HSE run on strontium stannate (SrSnO₃) (space group Imma), at 5 GPa finished: volume = 13 Å³ per atom [measured: SrSnO3 (Pnma) at ambient pressure: volume = 13.07 Å³/atom (diffraction)]
PBEsol+DMFT run on Ge₅MoRh₄ (space group P4/mmm) finished: largest lasting moment of a d shell in the paramagnet = 0.133 μB, largest instantaneous moment of a d shell = 1.752 μB, mass enhancement of the quasiparticles = 1.102
HSE run on trirutile magnesium tantalate, +3% strain along [110], no Poisson relaxation finished: calculated band gap = 4.4 eV [measured: unstrained MgTa2O6 (P42/mnm): band gap = 4.28 eV (absorption edge in optical transmission)]
HSE06+D3(BJ) run on C₈H₇BrO₂ (space group P1̄), at 8 GPa (remark: doubtful: the cell isn't fully relaxed) finished: mean electron effective mass = 2.97 electron masses